Calculated properties

formula, symmetry, system, functional, remark, result, expt.
B2 Cu1 Na1 Te4, I422, at 2 GPa, DFT (PBEsol), -, atomic volume 20.5 Å³ per atom, -
wurtzite ZnS, P63mc, -, GW (G₀W₀@PBEsol), -, computed lowest direct band-gap energy E_dir 3.392 eV, "band gap 3.91 eV (2H, 2 K, gap at Gamma)"
BiAs5Se2Te7, -, sheet, hybrid DFT (HSE06), -, valence band maximum below the vacuum level 5.31 eV, -
Se3 W1, P6/mmm, -, r²SCAN+D3(BJ), -, mass per unit volume 5.494 g/cc; average nearest-neighbor distance 2.455 Å; a 9.505 Å; lattice constant c 4.876 Å; shortest W nearest-neighbor distance 2.438 Å, -
Ge1 Si5, I-4m2, at 1 GPa, GFN1-xTB (tight binding), -, lowest optical-branch frequency at the BZ center (negative for an imaginary mode) 93.96 cm⁻¹, -
manganite (HMnO2), -, at 8 GPa, DFT (r2SCAN), -, maximum atom-resolved spin moment 3.643 μ_B, -
Se1 Te1 V1, -, "2D sheet, +1% equibiaxial in-plane strain", DFT (PBE), -, average nearest-neighbor distance 2.582 Å; thickness between the outermost atoms 3.506 Å; shortest V–neighbor distance in the first coordination shell 2.510 Å; first-shell V bond distance (max.) 2.729 Å, -
Ba1 O6 Pb1 Sn2, Pmm2, at 16 GPa, DFT (PBE), -, first-shell Sn bond distance (max.) 2.038 Å; volumetric strain -9.491 %, -
Al1 O4 Sc1 Zn1, Imma, -, DFT (r2SCAN), -, conduction-band effective mass 0.39 m0, -
In1 O3 Sc1, R32, at 4 GPa, MACE-MPA-0 (machine-learned potential), -, atomic volume 12.3 Å³ per atom, -
Mo1 N2 Ti1, P-3m1, -, r²SCAN+rVV10, doubtful, average v_F 3.452 10⁵ m/s, -
Ge1 Li1 Mg2, F-43m, -, DFT (PBE), -, E_form -0.12 eV atom⁻¹, -
Ge2 Mg1 O4 Sn1, P4mm, at 6 GPa, HSE06@PBE, -, computed lowest direct band-gap energy E_dir 2.777 eV, -
PtBi2, P-3m1, -, DFT (PBEsol), -, DOS within ~0.2 eV of E_F 0.603 states/eV per atom; average v_F 8.287 10⁵ m/s, -
Nb1 O4 Y1, P21, -, DFT (PBE), -, directional harmonic mean hole mass ⟨1/m_h*⟩⁻¹ 1.777 m0, -
Mg1 O2 Sn1, P3m1, -, vdW-DF-cx, -, E_form -1.81 eV atom⁻¹, -
N3 Sc2 Y1, P-3m1, -, PET-MAD-S 1.6+D3(BJ) (machine-learned potential), -, E_form -2.18 eV atom⁻¹, -
tetragonal perovskite BaTiO3, -, uniaxial strain ε = -4.5% along [001], GLLB-SC, -, conduction-band effective mass 0.84 m0, unstrained BaTiO3 (P4mm): electron mass 6.5 m_e
Hf1 Re1 S2 Se2, P3m1, -, PBE+D3(BJ), -, mass per unit volume 7.927 g/cc; average nearest-neighbor distance 2.511 Å; a 3.430 Å; lattice constant c 12.07 Å; avg. NN distance at the Hf site (6 neighbors) 2.587 Å, -
ZnSiN2, R3m, -1.2% biaxial strain in the (0001) plane, DFT (PBEsol), -, atomic volume 10.3 Å³ per atom, -
ordered In0.75Ga0.25, Cmmm, -, WC, -, lowest optical-branch frequency at the BZ center (negative for an imaginary mode) 25.55 cm⁻¹, -
B1 In1 N1 Sb1, Pmm2, -, DFT (PBE), -, atomic volume 19.1 Å³ per atom, -
Mo1 Re1 S2 Te2, P3m1, "under biaxial strain of +2% in the (0001) plane, other dimensions fixed", optB88-vdW, -, computed energy band gap 0.00 eV, -
monoclinic ZnWO4, -, uniaxial strain ε = -1.5% along [100], DFT (PBEsol), without LO-TO splitting, highest Γ-point phonon frequency 884 cm⁻¹, unstrained ZnWO4 (P2/c): highest zone-centre phonon 906.9 cm⁻¹ (Raman scattering)